Simulation summary

tetragonal Sr2ZrSnO6 [P4/mmm]; PBE (remark: doubtful); mean electron mass 0.36 m_e
monoclinic MnBr2 (manganese(II) bromide) [C2/m]; MS2 (remark: doubtful); hole mass (harmonic mean over directions) 1.419 m_e
TaS2, sheet, +0.75% biaxial strain in its plane; PET-MAD-S 1.6 (machine-learned potential); lowest optical phonon at the zone centre (negative if imaginary) 194.7 cm⁻¹
ordered W0.25Mo0.75O3, two-dimensional structure, in-plane uniaxial ε = +0.5%, ⊥ shortest lattice translation; PBEsol (remark: doubtful); ionization energy 8.07 eV
monoclinic FeZn2As2O8 [P21/c]; PBE+U; lattice constant a 5.360 Å; lattice constant b 8.671 Å; lattice constant c 9.088 Å; β of the conventional cell 119.9 °
gallium antimonide-I, -4.5% equibiaxial strain in (111), other strain components zero; PBE (remark: doubtful: the gap is so narrow that the bands may be crossed or inverted); calculated smallest direct gap 0.144 eV; vs observed: unstrained GaSb (zincblende, F-43m): band gap = 0.81 eV (4 K)
NaLaHf2O6 [P4/mmm]; MACE-MPA-0+D3(BJ) (machine-learned potential); shear modulus (Hill average) 80.09 GPa; Young's modulus (Hill average) 209.1 GPa; elastic constant C11 330.4 GPa; elastic constant C12 80.79 GPa; elastic constant C13 111.5 GPa; elastic constant C33 343.5 GPa
CuInSnO4 [Pmc21], at 5 GPa; r²SCAN; volume 11.6 Å³/atom
monoclinic In2Ag3Sn2 [C2/m]; PBEsol (remark: doubtful: it includes the strain energy of another functional's geometry); energy of formation 0.02 eV/atom
Au2AgSn2 [I41/amd]; PBEsol; density of states within about 0.2 eV of the Fermi level 0.349 states/eV per atom
hexagonal ordered InGa0.5Al0.5O3 [P-6m2]; SevenNet-0 (machine-learned potential); lowest optical phonon at the zone centre (negative if imaginary) 82.71 cm⁻¹
orthorhombic ordered Ta0.25Nb0.75O2 [Pmmm], +1.5% equibiaxial strain in (001), other strain components zero; MACE-MPA-0 (machine-learned potential); energy relative to the unstrained cell 8.317 meV/atom; mean in-plane stress, positive in tension 6.950 GPa
monoclinic Ti2Mo9Cu [C2/m]; SevenNet-0 (machine-learned potential) (remark: without LO-TO splitting); top optical phonon 221 cm-1
cubic MnPtNiGa [F-43m]; PBE; calculated band gap 0.00 eV
tetragonal HfTiVN3 [I4mm], (001)-plane biaxial strain: -1.2%; MACE-MPA-0 (machine-learned potential); volume 10.1 Å³/atom
cubic cadmium telluride, (110)-plane biaxial strain: +0.5%; PBE; lowest optical phonon at the zone centre (negative if imaginary) 133.7 cm⁻¹
hexagonal KAs4O6I [P6/mmm], (0001)-plane biaxial strain: +1%; HSE06@PBE; calculated smallest direct gap 3.664 eV
hexagonal ordered Ta0.5Nb0.5P [P-6m2], under an applied pressure of 16 GPa; r²SCAN; lattice constant a 3.228 Å; lattice constant c 6.567 Å; density 9.409 g/cm³; mean distance to the nearest neighbour 2.483 Å; shortest distance from P to its first shell of neighbours 2.483 Å; longest distance from P to its first shell of neighbours 2.484 Å
orthorhombic ZnNi2O4 [Cmcm]; r²SCAN (remark: not the ground state; doubtful); density of states within about 0.4 eV of the Fermi level 0.522 states/eV per atom
orthorhombic HfSn3O8 [Cmmm]; HSE06@PBE; calculated band gap 3.32 eV
trigonal Ga5AlAs6 [P3m1], -0.8% [1-100] uniaxial strain; GFN1-xTB (tight binding); volume 23.6 Å³/atom
ScTaCl8 [P2]; LAK (remark: doubtful); hole mass (harmonic mean over directions) 2.167 m_e
trigonal AuInB2C2 [P-3m1], under an applied pressure of 3 GPa; PBEsol; lattice constant a 2.792 Å; lattice constant c 9.738 Å; density 9.028 g/cm³; mean distance to the nearest neighbour 2.006 Å; mean distance from the Au site to its 18 nearest neighbours 2.811 Å
rhombohedral BiFeO3 [R3c], at 2 GPa; PBE; volume 12.5 Å³/atom; vs observed: BiFeO3 (R3c) at ambient pressure: volume = 12.47 Å³/atom (295 K, diffraction)